Al1 As5 Ga6 P2 [R3m, rhombohedral], -1% axial strain in the [0001] direction by DFT-r2SCAN => lattice constant a 3.972 Å, lattice constant c 67.28 Å, density 4.778 g/cm³, mean distance to the nearest neighbour 2.407 Å, shortest distance from As to its first shell of neighbours 2.432 Å, longest distance from As to its first shell of neighbours 2.439 Å
Hg1 Te4 Zn3 [P3m1, trigonal] by Stillinger-Weber (force field) => lowest optical phonon at the zone centre (negative if imaginary) 31.57 cm⁻¹
Ba1 Pb1 Pt1 [P$\bar{6}$m2, hexagonal] by PET-MAD-S 1.6 (machine-learned potential) (remark: without LO-TO splitting) => highest zone-center phonon frequency 129 cm⁻¹
Ca1 O6 Pb1 Ti2 [P4mm, tetragonal] by DFT-PBEsol => lattice constant a 3.851 Å, lattice constant c 8.115 Å, density 6.057 g/cm³, mean distance to the nearest neighbour 1.994 Å
manganese (Mn) [Im$\bar{3}$m, cubic] by DFT-PBE => volume 11 Å³ per atom [experiment: Mn (I-43m): volume = 12.20 Å³/atom (diffraction)]
Co3 Mn3 Pt2 [P4mm, tetragonal], -2.4% axial strain in the [110] direction by DFT-PBE (remark: not the ground state) => density of states within about 0.2 eV of the Fermi level 0.963 states/eV per atom, spin polarisation near the Fermi level -29.05 %, largest spin moment on one atom 3.424 μB, energy relative to the unstrained cell 5.221 meV/atom, uniaxial stress, positive in tension -5.622 GPa
C2 Hf1 Si1 [P3m1, trigonal] by DFT-PBE => lowest optical phonon at the zone centre (negative if imaginary) 31.83 cm⁻¹
molybdenum tetraboride (MoB$_{4}$) [Immm, orthorhombic] by DFT-r2SCAN => formation energy -0.2 eV per atom
Ga1 In1 P1 Sb1 [P3m1, trigonal] by DFT-PBEsol => lowest optical phonon at the zone centre (negative if imaginary) 42.68 cm⁻¹
Hf2 N4 W1 Zr1 [P$\bar{3}$m1, trigonal], at the lattice parameters of ZrWMo$_{2}$N$_{4}$ by DFT-PBE => density of states within about 0.2 eV of the Fermi level 0.400 states/eV per atom
Cd2TeSe [P-4m2], -2.4% biaxial strain in the (110) plane by DFT-r2SCAN => hole mass (harmonic mean over directions) 0.213 m_e, energy relative to the unstrained cell 4.987 meV/atom, mean in-plane stress, positive in tension -1.060 GPa
VNiSi [F-43m] by PET-OMat-S (machine-learned potential) => volume 14 Å³ per atom
T1-phase sodium niobate, (001) plane strained biaxially by -4.5%, remaining dimensions unchanged by DFT-PBEsol => mean electron effective mass 0.44 electron masses
Ge1 O8 Si3 [C2/m, monoclinic], (100)-plane biaxial strain: +1.5% by DFT-PBEsol => mean electron effective mass 0.42 electron masses
FeCoF4 [Cmmm], -0.8% uniaxial strain along [010] by DFT-PBE => volume 12 Å³ per atom
LiRuSc2 [Fm-3m] by DFT-PBEsol (remark: without LO-TO splitting) => highest zone-center phonon frequency 394 cm⁻¹
SrCaTi2O6 [I-42m], -0.8% biaxial strain in the (001) plane by DFT-PBEsol (remark: doubtful) => hole mass (harmonic mean over directions) 1.196 m_e
W2MoS3Se3, sheet, +3% biaxial strain in its plane by DFT-PBE => hole mass (harmonic mean over directions) 1.722 m_e, energy relative to the unstrained cell 24.00 meV/atom, mean in-plane stress, positive in tension 4.096 N/m
Ge1 Si3 Ti3 Zr1 [Pm, monoclinic], (001)-plane biaxial strain: +1.2% by r²SCAN+rVV10 => density of states within about 0.2 eV of the Fermi level 0.275 states/eV per atom
GeSc2Se2Te2 [I-4m2], +1.5% biaxial strain in the (001) plane, other dimensions held by DFT-PBEsol => energy relative to the unstrained cell 5.446 meV/atom, mean in-plane stress, positive in tension 2.252 GPa
In2SbAl2As5 [R3m], on the lattice of In2GaAl2As5 by DFT-r2SCAN => calculated band gap 0.0 eV
CuIn4 [I4/mmm], +2% uniaxial strain along [001] by AM05 => density of states within about 0.2 eV of the Fermi level 0.409 states/eV per atom
Ge3 Si3 Sn2 [Cm, monoclinic], +2.4% axial strain in the [100] direction by DFT-PBEsol => longest distance from Sn to its first shell of neighbours 2.798 Å, mean transverse strain -0.438 %
Ga4P3As [Amm2] by MACE-MPA-0+D3(BJ) (machine-learned potential) => shear modulus (Hill average) 41.12 GPa, Young's modulus (Hill average) 105.9 GPa, Poisson's ratio (Hill average) 0.288, Vickers hardness (empirical estimate) 6.209 GPa, longitudinal speed of sound in a polycrystal 5.573 km/s, transverse speed of sound in a polycrystal 3.042 km/s